Simulation summary

At the PET-OMat-S+D3(BJ) (machine-learned potential) level, CaSnS2 in R-3m shows a V/N of 23.6 Å^3/atom.

According to DSH, Ga2SiGeO6 in P31m (at 12 GPa) has a calculated direct band gap of 6.966 eV.

At the LDA level, Fe2AsI in R3m (P = 1.5 GPa) shows a density of states N(E) averaged over approximately E_F ± 0.2 eV of 1.021 states/eV per atom, a ⟨v_F⟩ of 1.449 10⁵ m/s, an electron spin polarization in an energy window around E_F of 37.08 % and a largest on-site spin moment of 1.999 μ_B.

At the HSE06+D3 level, LiH3O2 in C2/m (under biaxial strain of +1.5% in the (001) plane) shows a calculated direct band gap of 6.992 eV, an E_strain of 0.355 meV per atom and a mean in-plane normal stress in the tension-positive convention of 0.922 GPa.

At the PBEsol level, Ag5F4Br in I4/m shows a V/N of 15.7 Å^3/atom.

At the PBEsol level, GeSe2 in P3121 shows an electron band mass of 0.47 m0.

According to r2SCAN, Mg2CdZnTe4 in Cm (-1.5% uniaxial strain along [001], other dimensions held) has a harmonic mean of the directional hole effective masses of 0.396 m0, an E_strain of 1.568 meV per atom and a uniaxial stress (+ tensile, − compressive) of -0.952 GPa.

At the PBEsol level, Fe4MnAl2 in R-3m (at 2 GPa) shows a V/N of 11.5 Å^3/atom.

According to evGW0@PBEsol, Ag4Cl2IBr in Fmm2 has a calculated E_g of 2.12 eV.

At the rMS-RPBEl level, FePt2 in I41/amd (FM spin arrangement) shows a density of states N(E) averaged over approximately E_F ± 0.4 eV of 0.713 states/eV per atom, an electron spin polarization in an energy window around E_F of -29.61 % and a largest on-site spin moment of 3.287 μ_B.

According to PBEsol, V2NbGa2 in P4/mbm has a V/N of 14.6 Å^3/atom.

At the r2SCAN level, HfZrAg in I4mm shows a density of states N(E) averaged over approximately E_F ± 0.4 eV of 0.536 states/eV per atom and an energy relative to the ordered P4/mmm structure of -1.930 meV per atom.

At the mBEEF level, WHf2S4Se2 in P3m1 (remark: doubtful: it includes the strain energy of another functional's geometry) shows a formation energy from the elements of -1.11 eV atom⁻¹.

According to optB88-vdW, TaW4MoAs6 in P3m1 has a density of states N(E) averaged over approximately E_F ± 0.4 eV of 0.979 states/eV per atom.

According to r2SCAN, YPd in Pnma has a V/N of 22.3 Å^3/atom.

Experimentally, unstrained Ca3SiO (Pnma) has a volume of 20.98 Å³/atom (diffraction). According to r2SCAN, Ca3SiO in Imma (-4.5% biaxial strain in the (010) plane) has a V/N of 19.4 Å^3/atom.

At the r2SCAN+rVV10 level, La2SiBr2 in R-3m shows a formation energy from the elements of -1.76 eV atom⁻¹.

At the N12-SX level, Cr2B in I4/mcm (+2% biaxial strain in the (001) plane) shows a density of states N(E) averaged over approximately E_F ± 0.2 eV of 0.365 states/eV per atom.

According to r2SCAN, C14H18Br2At2N2 in P-1 (-1.5% strain applied along the [100] axis) has a longest N–X distance (X = first-shell neighbor) of 1.352 Å.

According to SevenNet-0 (machine-learned potential), Ni4Sn3Bi in Cm has a lowest q = 0 optical phonon frequency ν_opt (minus sign if imaginary) of 65.59 cm⁻¹.

At the PBEsol level, WPt4Ag3 in I4/mmm shows a formation energy from the elements of -0.02 eV atom⁻¹.

At the r2SCAN level, Ru5NiSi6 in C2/m (-2% uniaxial strain along [010]) shows a longest Ni–X distance (X = first-shell neighbor) of 2.502 Å and a ⟨ε_⊥⟩ of 0.838 %.

At the r2SCAN level, Cu3AuAg6 in C2 shows a density of states N(E) averaged over approximately E_F ± 0.2 eV of 0.257 states/eV per atom.

At the MACE-MPA-0 (machine-learned potential) level, TlRbLi2Te2 in P4mm (using the CsRbLi2Te2 cell parameters) shows an elastic modulus C44 of 1.66 GPa and a ν_H of 0.284.